First-principles data

Compound; Symmetry; Case; measured; Method; Result
cubic In2Ni; Fm-3m, no. 225; under biaxial strain of -1% in the (001) plane; -; SevenNet-l3i5 (machine-learned potential); "E_strained − E_unstrained 1.462 meV/atom; mean in-plane normal stress in the tension-positive convention -1.166 GPa"
cubic CdS; F-43m, no. 216; -; volume = 24.81 Å³/atom (diffraction); LAK; cell volume per atom 26.5 Å^3/atom
cubic AgNi3; Pm-3m, no. 221; -; -; SevenNet-0 (machine-learned potential); frequency of the lowest Γ-point optical mode (negative values denote imaginary frequencies) 93.15 cm-1
Ni2In-type CaH2; P63/mmc, no. 194; relaxed from Cmcm; -; HSE12; calculated band gap 1.82 eV
Ir3Al5; P2/m; on the lattice of Ag3Al5; -; DFT-HSE06; density of states N(E) averaged over approximately EF ± 0.2 eV 0.420 states/eV per atom
orthorhombic Zn3PbSe2Te2; Amm2, no. 38; keeping the PbCd3Se2Te2 lattice; -; DD-RSH-CAM; calculated smallest direct gap 2.040 eV
NbPtAl2; P4/mmm; -0.75% uniaxial strain along [001]; -; SevenNet-l3i5 (machine-learned potential); "E_strained − E_unstrained 0.132 meV/atom; σ (uniaxial, tension positive) -0.351 GPa"
HgGaS2; I4/mcm; -; -; DFT-r2SCAN; "calculated density 6.128 g/cm³; average nearest-neighbour interatomic distance 2.452 angstrom; lattice constant a 7.793 angstrom; c-axis length 5.969 angstrom; Hg-site bond length averaged over the 6 nearest neighbours 2.953 angstrom"
orthorhombic CdMgCa2O4; Cmmm, no. 65; -; -; DFT-PBEsol; "G_Hill 77.99 GPa; Young's modulus E in the Hill approximation 194.5 GPa; maximum zone-centre vibrational frequency of the computational cell 519.0 cm-1; ΔE_mix vs. Cmmm Mg3CdO4 and Cmmm Ca3CdO4 39.17 meV/atom; Poisson's ratio (Voigt–Reuss–Hill average) 0.247; longitudinal acoustic velocity (polycrystalline average) 7.012 km/s"
CaAuGe; P-6m2; -; -; DFT-r2SCAN; "density of states N(E) averaged over approximately EF ± 0.2 eV 0.299 states/eV per atom; mean Fermi speed 7.377 10⁵ m/s"
rhombohedral BiTlAg2Cl6; R3, no. 146; under biaxial strain of +2% in the (0001) plane; -; r²SCAN+SOC; cell volume per atom 28.6 Å^3/atom
tetragonal PbSnBe2P4; I-4, no. 82; -; -; DFT-HSE06; calculated smallest direct gap 1.196 eV